Computed values

With GGA-PBE, we obtain for Br1 Cs1 Ge1 I2 [C2, #5] (remark: doubtful) a m$_{e}$* of 0.19 m0. With GGA-PBEsol, we obtain for ordered Na$_{0.5}$Li$_{0.5}$GaTe$_{2}$ [P-42$_{1}$m, #113] a relative energy E$_{rel}$ (reference: I-4 ordering) of 105.8 meV per atom. With LDA, we obtain for lithium yttrium zirconium oxide (LiYZr$_{2}$O$_{6}$) [Amm2, #38] a m$_{e}$* of 0.55 m0. Calculations on ordered BaAgP$_{0.5}$As$_{0.5}$ [P-6m2, #187] with HSE yield a theoretical direct gap E$_{g}$,dir of 0.999 eV. With GGA-PBEsol, we obtain for In3Ga2P2As3 [R3m] (at 2 GPa) a V/N of 24.1 Å^3/atom. Calculations on MnNiP [P-62m] (+1.6% biaxial strain in the (11-20) plane) with GGA-PBEsol yield a (11-20) out-of-plane strain of -1.390 %. Calculations on ordered Al$_{2}$Sn$_{0.5}$Si$_{0.5}$O$_{5}$ [Amm2, #38] with LDA yield a heat of formation of -2.95 eV per atom. Calculations on rutile TiO$_{2}$ (biaxially strained by +1.5% in the (001) plane) with SevenNet-l3i5 (machine-learned potential) yield a min. optical phonon freq. at Γ (imag. as negative) of -132.5 1/cm. Calculations on HfTaV$_{4}$ intermetallic [R-3m, #166] (biaxially strained by -4.5% in the (11-20) plane) with PET-MAD-S 1.6 (machine-learned potential) yield a V/N of 15.0 Å^3/atom. With GGA-PBEsol, we obtain for Ge3Si5 [Amm2] (-1% biaxial strain in the (100) plane) (remark: without LO-TO splitting) a maximum zone-center phonon frequency (no LO-TO splitting) of 496 1/cm. With rVV10, we obtain for SrPbAsI [Pmm2] a V/N of 46.5 Å^3/atom. Calculations on lanthanum yttrium aluminum oxide (La$_{2}$YAl$_{3}$O$_{9}$) [Cmmm, #65] (P = 3 GPa) with PBE0@PBE yield a theoretical E$_{g}$ of 5.72 eV. With SevenNet-l3i5 (machine-learned potential), we obtain for ordered TaW$_{0.5}$Mo$_{1.5}$ [Amm2, #38] (+4.5% [001]/[100] shear strain) an elastic strain energy of 5.692 meV per atom and a τ of 2.459 GPa. Calculations on rhombohedral BiAlO$_{3}$ (biaxially strained by -1.5% in the (0001) plane) with r²SCAN yield a lattice parameter along the a axis of 5.289 Å, a lattice parameter c of 13.40 Å, a calculated density of 8.716 g/cm3, a mean nearest-neighbour (NN) spacing of 1.951 Å, a shortest Bi–X distance (X in the first shell) of 2.313 Å and a largest Bi–ligand distance in the first coordination shell of 2.495 Å. Experiment gives unstrained BiAlO3 (R3c) a = 5.375, c = 13.391 Å (powder). Experiment gives unstrained BiAlO3 (perovskite, R3c) a density of 8.201 g/cm³ (from unit-cell volume). Calculations on B2 Nb1 O12 Ta2 Tl3 [Amm2, #38] with GGA-PBEsol yield a directional harmonic mean hole mass ⟨1/m$_{h}$*⟩⁻¹ of 1.078 m0. With RPBE, we obtain for Ge1 Si1 W1 [Cmcm, #63] (biaxially strained by -1% in the (010) plane) a theoretical E$_{g}$ of 0.00 eV. With SevenNet-0 (machine-learned potential), we obtain for ScTaO4 [P21] (+1.5% biaxial strain in the (100) plane) an elastic strain energy of 5.536 meV per atom and an average in-plane normal stress (+ tensile, − compressive) of 5.173 GPa. Calculations on ordered Ba$_{0.5}$Sr$_{0.5}$ZrO$_{3}$ [Fmm2, #42] with PW91 (remark: doubtful: it includes the strain energy of another functional's geometry) yield a relative energy E$_{rel}$ (reference: Pmm2 ordering) of -8.838 meV per atom. With r²SCAN, we obtain for ordered AlAs$_{0.25}$Sb$_{0.75}$ [Cmmm, #65] a V/N of 20.9 Å^3/atom. With MACE-MPA-0 (machine-learned potential), we obtain for a sheet of Ag1 Bi1 Cl1 P1 (isotropic in-plane strain of -1%) (remark: without LO-TO splitting) a maximum zone-center phonon frequency (no LO-TO splitting) of 248 1/cm. With GGA-PBEsol, we obtain for ordered GaP$_{0.5}$Sb$_{0.5}$ [P-4m2, #115] a shear modulus (VRH average) of 38.89 GPa, a Hill-averaged Young's modulus of 97.29 GPa, an elastic stiffness c11 of 125.6 GPa, an elastic stiffness c12 of 23.06 GPa, an elastic stiffness c13 of 46.03 GPa and an elastic stiffness c33 of 104.6 GPa. With GGA-PBEsol, we obtain for palladium nickel silicide (PdNiSi$_{2}$) [Pmn2$_{1}$, #31] (uniaxial strain ε = -2.4% along [010]) (remark: doubtful: the k-mesh, or the interpolation on it, may be too coarse) a DOS within ~0.2 eV of E$_{F}$ of 0.246 states/eV per atom. Calculations on wurtzite SiC (wurtzite starting geometry) with GGA-PBEsol yield a shear modulus (VRH average) of 183.0 GPa, a Hill-averaged Young's modulus of 431.4 GPa, an elastic stiffness c11 of 502.3 GPa, an elastic stiffness c12 of 112.7 GPa and an elastic stiffness c13 of 59.70 GPa. Experiment gives SiC (phase not stated) a shear modulus of 169 GPa (296 K, listed among synthetic fibers). Experiment gives SiC (α (4H reflection used), P63mc) a Young's modulus of 399.9 GPa (ceramic, hot isostatically pressed, ground lengthwise, mechanical bending). Calculations on ordered Ga$_{0.5}$In$_{0.5}$N [P3m1, #156] with GW (G₀W₀@PBE) yield a theoretical E$_{g}$ of 0.97 eV. As measured, Ga0.5In0.5N (alloy, wurtzite, P63mc) has a band gap of 1.75 eV (film, 295 K, optical absorption). With SevenNet-l3i5 (machine-learned potential), we obtain for calcium manganese selenide (CaMnSe$_{3}$) [I4/m, #87] (biaxially strained by +0.75% in the (110) plane) (remark: not the ground state; doubtful: it relaxed to a cell whose proportions differ from the given one's by over 8%) a V/N of 22.9 Å^3/atom. Calculations on B1 Si1 W2 [P-6m2, #187] with GGA-PBEsol yield a calculated density of 13.13 g/cm3, a mean nearest-neighbour (NN) spacing of 2.330 Å, a lattice parameter along the a axis of 2.959 Å, a lattice parameter c of 6.780 Å and an average B-site bond length (6 nearest neighbors) of 2.249 Å. Calculations on a sheet of Ge1 Se1 (uniaxial strain of +6% parallel to the shortest primitive vector) with HSE06@PBE (remark: doubtful: the k-points may have missed a band edge, or a crossing of bands) yield a theoretical direct gap E$_{g}$,dir of 1.321 eV. With r²SCAN, we obtain for Ge1 Hf1 O4 [P-4m2, #115] a V/N of 10.5 Å^3/atom. In the lab, Ge1 Hf1 O4 (I41/a) shows a volume of 10.34 Å³/atom (diffraction). With PBE0, we obtain for ordered WSe$_{0.5}$Te$_{1.5}$ [P3m1, #156] (uniaxial strain ε = +1.2% along [11-20]) a theoretical E$_{g}$ of 1.81 eV. Calculations on Ca1 Mn1 O6 Sr1 Ti1 [Pmmm, #47] (biaxially strained by +1.5% in the (001) plane) with RPBE yield a magnetic moment of 0.30 μB/atom. Calculations on CdZnO2 [Cm] (started as Cm (form 2)) with GGA-PBEsol yield a V/N of 13.9 Å^3/atom. Calculations on Se [P3$_{1}$21, #152] with r2SCAN+D4 (remark: doubtful: it relaxed to a cell whose proportions differ from the given one's by over 8%) yield a B$_{0}$ of 18 GPa. Experiment gives it a bulk modulus of 9.097 GPa.